Within DFT-r2SCAN, Ba₈Hf₃Ta₄O₂₄ (space group I4/mmm, #139) is found to have a shear modulus of 92 GPa and a Young's modulus of 230 GPa. Within DFT-r2SCAN, L12 Cu₃Au (space group Pm3̄m, #221) is found to have a volume of 13.0 Å³ per atom. As measured, it has a volume of 13.08 Å³/atom (diffraction).